Simulation summary

tetragonal Ba$_{2}$P$_{2}$O$_{5}$ (space group P4/mmm), at the lattice parameters of Ba$_{2}$V$_{2}$O$_{5}$ by DFT-HSE06 => density of states within about 0.2 eV of the Fermi energy 0.052 states/eV per atom
trigonal HfTiSe$_{2}$Te$_{2}$ (space group P-3m1) by DFT (LDA) (remark: doubtful) => density of states within about 0.2 eV of the Fermi energy 0.484 states/eV per atom
orthorhombic BiVSe$_{4}$ (bismuth vanadium selenide) (space group Pnna) by DFT-r2SCAN => density of states within about 0.4 eV of the Fermi energy 0.525 states/eV per atom, spin polarization near E$_{F}$ 19.78 %, maximum local spin moment 1.442 Bohr magnetons
tetragonal tricesium hexafluoroaluminate (space group I4/m) by PET-MAD-S 1.6 (machine-learned potential) => volume per atom 19.8 Å³ per atom [experiment: Cs3AlF6 (Fm-3m): volume 20.26 Å³/atom (diffraction)]
cubic Cs$_{2}$LiAlH$_{6}$ (cesium lithium aluminum hydride) (space group Fm-3m) by TASK => photon energy at which the absorption coefficient reaches 10 μm⁻¹ 6.129 eV, reflectance R at λ = 589 nm 7.645 %, index of refraction at 589 nm 1.764, imaginary refractive index (589 nm) 0.000, index of refraction at 193 nm 2.653, imaginary refractive index (193 nm) 0.627
trigonal magnesium orthosilicate (space group P-3m1), -2.4% biaxial strain parallel to (0001) by r2SCANh => computed direct band gap 6.734 eV [experiment: unstrained Mg2SiO4 (forsterite, Pnma): optical gap 7.5 eV (single crystal, onset of absorption, possibly excitonic, band gap may be higher, optical transmission)]
orthorhombic tridymite (silicon dioxide) (space group C222$_{1}$) by HISS => computed band gap 8.38 eV [experiment: SiO2 (phase not stated): band gap 9.0 eV (300 K)]
trigonal VSn$_{2}$PtSe$_{8}$ (vanadium tin platinum selenide) (space group P3m1), uniaxial [0001] strain of +1.6%, laterally clamped by r2SCAN+rVV10 => density of states within about 0.4 eV of the Fermi energy 0.280 states/eV per atom, spin polarization near E$_{F}$ 68.29 %, maximum local spin moment 1.678 Bohr magnetons